| Formula | Symmetry | System | Theory | a-axis length [angstrom] | Lattice parameter b [angstrom] | Cell parameter along the c axis [angstrom] | Mass density [g/cm^3] | Mean nearest-neighbour distance [angstrom] | Shortest H–X distance (X in the first shell) [angstrom] | experimental value |
|---|---|---|---|---|---|---|---|---|---|---|
| Li2H2SeO5 | #4 | [001] axis strained uniaxially by -2.4% | DFT (PBEsol) | 5.659 | 4.964 | 8.246 | 2.612 | 1.513 | 0.992 | Li2H2SeO5 (P21): a = 5.58, b = 5.028, c = 8.452 Å (diffraction, on the paper's own axes); unstrained Li2H2SeO5 (P21): density = 2.56 g/cm³ (298 K) |